Computed values

* SrCaAgSb (F-43m): HLE17 (remark: doubtful: the gap is so narrow that the bands may be inverted) electron effective mass 0.21 electron masses
* AlCTi2 MAX phase: SCAN volume 13.8 Å³ per atom
* Ag3AuSe2 (R32): LDA (VWN) calculated smallest direct gap 1.105 eV; vs experimental value: Ag3AuSe2 (I4132): band gap = 0.9 eV (powder, diffuse reflectance)
* Cs2I4KRb (Cmmm): DFT-LDA formation energy -2.03 eV per atom